First-principles data

HISS gives half-Heusler PdYbSb a mean density of states in a window of roughly ±0.4 eV centred on E_F of 0.725 states/eV per atom.

HSE06+D3(BJ) predicts that a sheet of tantalum selenide (TaSe₂) (double layer, interlayer rotation 180°, Se–Se eclipsed across the interface) has an electron work function of 4.8 eV.

LDA predicts that a sheet of VSe₂H (double layer, interlayer rotation 180°, Se at the H top site) has an EA of 4.6 eV.

r²SCAN gives magnesium cadmium carbide (MgCdC₃) (P2/c) (2/2 superlattice) a heat of formation of 0.5 eV/atom.

GGA-PBEsol gives calcium oxide (CaO₂) (I4/mmm) a CBM effective mass of 1.41 mₑ.

revTPSS gives cubic CaTiO3 (Pm-3m) an optical transition energy (median) of 5.894 eV.

PET-OMat-S+D3(BJ) (machine-learned potential) predicts that ZnCd5Se2Te4 (P3m1) has a bulk modulus K of 44 GPa.

r2SCAN-L gives vanadium antimonide (VSb) (P6/mmm) (remark: doubtful: it includes the strain energy of another functional's geometry) a heat of formation of -0.1 eV/atom.

GGA-PBEsol predicts that FeCo2Ni2Pt (Cm) (2 + 2 superlattice) (remark: doubtful) has a net magnetic moment μ of 1.3 μB/atom.

r²SCAN gives intermetallic LiPdCu₆ (P4/mmm) (1/1 superlattice) a cell volume per atom of 12 Å^3/atom.

In the lab, Nb2Se3 (P21/m) shows a band gap of 0 eV (a metal, no gap). HSE predicts that niobium selenide (Nb₂Se₃) (P2₁/m) has a theoretical energy gap of 0.0 eV.

MGGAC predicts that B₄SbAsP₂ (Pm) (1/1 superlattice) has a CBM effective mass of 0.29 mₑ.

HSE predicts that intermetallic BaSrCaMg (P4mm) (1/1 superlattice) has a bulk modulus K of 15 GPa.

RPA@r2SCAN predicts that intermetallic Pt₂In₃ (P-3m1) has a heat of formation of -0.6 eV/atom.

MACE-MPA-0 (machine-learned potential) predicts that SrBaSe₄Te₂ (P-4) (1/1 superlattice) has a G_H of 12.48 GPa, an E_Hill of 32.69 GPa, a highest Γ-point phonon frequency of the simulation cell of 192.0 1/cm, a Voigt-Reuss-Hill Poisson ratio ν_VRH of 0.309, a polycrystalline longitudinal elastic wave velocity v_l of 2.870 km/s and a speed of sound (shear waves, polycrystal) of 1.509 km/s.

HSE06+D3 gives SiGeSe2S2 (P21) (2 + 2 superlattice) a theoretical energy gap of 2.9 eV.